Simulation summary

* Y5Ge2O12 in C2/m, No. 12, under uniaxial strain of -1.2% in the [100] direction: r2SCAN volume 12.7 Å³ per atom
* RbCoBiCl6 in P312, No. 149, collinear AFM, moments changing sign from one (10-11) plane to the next: HSE06 (remark: doubtful: the cells may be in different spin or electronic states, so their differences needn't come from the stated change) computed band gap 4.16 eV
* AgHg2InS4 in Pmn21, No. 31: r2SCAN volume 25.3 Å³ per atom
* CdMnS2 in Cm, No. 8: r2SCAN largest spin moment on one atom 4.357 μB
* Sn5Pb4Si3 in P3m1, No. 156, P = 1 GPa: r2SCAN change in volume -2.202 %
* C13H12N2O2 in P-1, No. 2, under biaxial strain of +0.8% in the (001) plane: HSE06+D3 mean electron effective mass 8.01 electron masses
* Ca8Pd6CuAg in Fmm2: r2SCAN longest distance from Cu to its first shell of neighbours 2.559 Å
* NiIr5 in Cmmm, No. 65, +2% equibiaxial strain in (001), other strain components zero: PET-OMAD-S (machine-learned potential) energy relative to the unstrained cell 26.03 meV/atom, mean in-plane stress, positive in tension 14.63 GPa
* CaLi4As2 in R-3m: SevenNet-0 (machine-learned potential) lowest optical phonon at the zone centre (negative if imaginary) 85.78 cm⁻¹
* MnPt6In in P4/mmm, No. 123, [110], [001] shear strain component = +5.4%: r2SCAN+SOC density of states within about 0.2 eV of the Fermi level 0.732 states/eV per atom, largest spin moment on one atom 4.031 μB, largest orbital moment on one atom, in size 0.019 μB
* Au2CdSiS3Te in Cm, No. 8: PBEsol volume 22.8 Å³ per atom
* Ti3V2Hf3 in Immm, No. 71: r2SCAN longest distance from Ti to its first shell of neighbours 3.548 Å
* AgAlS2 in R3m: AM05 volume 18.2 Å³ per atom [experimental value: AgAlS2 (P3m1): volume = 18.14 Å³/atom (diffraction)]
* Mg4LaAl3 in P4/mmm, No. 123, under biaxial strain of -2% in the (100) plane: PBEsol volume 23.1 Å³ per atom
* ZrS2 in Fd-3m, No. 227: MS-PBEl volume 24.4 Å³ per atom
* Pb5S2SeTe2 in I4mm, +2% biaxial strain in the (110) plane: HSE06 computed band gap 1.13 eV